Simulation summary

Formula	Space group	Case	lab value	Method	Remark	Result
RuPt2Au	R-3m	-	-	PBEsol	-	formation energy 0.05 eV/atom
LaTaN2O	Pmc21	Si_N defect (6-fold site), 1 out of 16	-	r²SCAN+D3(BJ)	-	net spin moment of the cell 1 μB; largest spin moment on one atom 0.201 μB
AuGaTe2	I-42d	-	-	PBEsol	-	shear modulus (Hill average) 20.58 GPa; Young's modulus (Hill average) 54.89 GPa; elastic constant C11 72.97 GPa; elastic constant C12 47.13 GPa; elastic constant C13 46.33 GPa; elastic constant C33 69.91 GPa
SrMg2PtSi	I4mm	Au_Pt defect, 1 out of 5	-	LDA	-	density of states within about 0.4 eV of the Fermi level 0.422 states/eV per atom
AuAg	Pmma	(001) face, d_slab = 10.0 Å	-	r2SCAN	-	density of states within about 0.2 eV of the Fermi level 0.274 states/eV per atom
Ba2HgAsBi	Cc	neutral H interstitial, 30-atom cell	-	HSE06	-	calculated gap between filled and empty levels 0.000 eV
MoCr4	I4/m	neutral Mo vacancy, 25-atom cell, Mo-rich	-	r²SCAN+SOC	doubtful: it includes the strain energy of another functional's geometry	formation energy 3.23 eV
Ca2MnGaO5	Cm	-	-	LDA	-	density of states within about 0.4 eV of the Fermi level 0.080 states/eV per atom; spin polarisation near the Fermi level 95.08 %; largest spin moment on one atom 3.781 μB
Al3B3P4As2	P3m1	neutral As_B defect (next to 3 As and 1 P), 48-atom supercell	-	LDA	-	calculated gap between filled and empty levels 0.000 eV
Mg2YPd	Cmcm	-	-	r²SCAN+SOC	-	density of states within about 0.4 eV of the Fermi level 0.527 states/eV per atom
Sc2PdAg	Fm-3m	neutral V_Pd defect, 32-atom supercell	-	r²SCAN+SOC	-	density of states within about 0.4 eV of the Fermi level 0.763 states/eV per atom
ordered Cd0.75Zn0.25S0.25Se0.75	Amm2	neutral V_Se defect (next to 3 Cd and 1 Zn), 32-atom supercell	-	PBEsol	-	calculated widest gap near the Fermi level 1.347 eV; calculated gap between filled and empty levels 1.347 eV
Y3ScO6	R-3	Au_Sc defect (site 1 of 2), 1 out of 4	-	HSE06	-	calculated gap between filled and empty levels 2.417 eV; net spin moment of the cell 2 μB; largest spin moment on one atom 0.944 μB
Ga2TeSe	Pnma	sheet, 2 layers	GaTe0.5Se0.5 (alloy, monoclinic, C2/m): band gap = 1.8 eV (nanostructure, photoluminescence)	HISS+SOC	-	calculated band gap 2.13 eV
ordered Ta0.5Nb0.5W0.5Mo0.5	P4mm	(110) face, d_slab = 6.8 Å	-	TM	-	work function 4.77 eV
Sr2AuZn3	Fmmm	neutral Au_i defect, 36-atom cell, μi = μi(pure element)	-	HSE06	doubtful: it includes the strain energy of another functional's geometry	formation energy 0.31 eV
AuCu2SbS4	I-42m	Mg_Au defect, 1 out of 4	-	HSE06	doubtful: it includes the strain energy of another functional's geometry	substitution energy -2.41 eV
ordered Mg0.5Cd0.25Zn0.25O	I-42m	(100) face, d_slab = 4.7 Å	-	vdW-DF2	-	ionization potential 6.42 eV
Be3HgTeS3	R3m	-	-	PBEsol	-	volume 18.5 Å³/atom
Al5P4Sb	I-4	-	-	SCAN+rVV10	doubtful: it includes the strain energy of another functional's geometry	formation energy -0.60 eV/atom
CsAgRuCl6	P312	-	-	TASK	-	largest spin moment on one atom 1.347 μB
quadruple perovskite SrFe4Cu3O12	Im-3	neutral O vacancy, 40-atom cell	-	r2SCAN	doubtful	mean outward shift of the defect site's first shell of neighbours 0.098 Å; largest shift of a host atom 0.152 Å
V2CrMn	Fm-3m	(110) face, d_slab = 8.1 Å	-	vdW-DF2	doubtful: it includes the strain energy of another functional's geometry	surface energy 2.55 J/m2
Ba2LaRuO6	P-1	neutral La_Ba defect, 30-atom cell, μi = μi(pure element)	-	MACE-MPA-0 (machine-learned potential)	not the ground state	formation energy -1.53 eV
HfNbPt2Ge2	Pmn21	-	-	PBEsol	-	formation energy -0.78 eV/atom
SnPtO4	P2/m	neutral V_Sn defect, 24-atom supercell	-	BLYP	-	largest spin moment on one atom 0.313 μB
ordered Sn0.5Ge0.5Se2	P-42c	-	-	r²SCAN+D3(BJ)	-	formation energy -0.34 eV/atom
Pd5Au2Ag	Pbam	neutral V_Pd defect (site 2 of 3), 32-atom supercell	-	r2SCAN	-	mean outward shift of the defect site's first shell of neighbours -0.032 Å; largest shift of a host atom 0.085 Å
HfZrTiPd4As4	Pm	Sc_Zr defect, 1 out of 4	-	r²SCAN+D3(BJ)	doubtful: it includes the strain energy of another functional's geometry	substitution energy -0.32 eV
YScAl2O6	Pmn21	-	-	LDA	doubtful: it includes the strain energy of another functional's geometry	formation energy -3.69 eV/atom
ordered ZnS0.2Se0.4Te0.4	I-4m2	-	-	HSE06	-	calculated smallest direct gap 1.990 eV
Ni3Cu	R-3m	(11-20) face, d_slab = 7.4 Å	-	WC	-	magnetic moment 0.46 μB/atom